HfSiO4 (space group Cmmm) by PET-OMAD-S+D3(BJ) (machine-learned potential) => volume 10.0 Å³/atom; vs lab value: HfSiO4 (I41/amd): volume 10.73 Å³/atom (diffraction)
TiTaSi₂ (space group Cmmm, no. 65) by LAK (remark: doubtful: it includes the strain energy of another functional's geometry) => E_form -0.29 eV atom⁻¹
Pd₂CaAs₂ (space group I4/mmm, no. 139) by SevenNet-l3i5 (machine-learned potential) => volume 19.5 Å³/atom
TiSiO₄ (space group C222₁, no. 20), on the lattice of GeSiO4 by DFT (PBE) => mean NN distance 1.664 Å, mean bond length between the Ti site and its 4 nearest neighbours 1.814 Å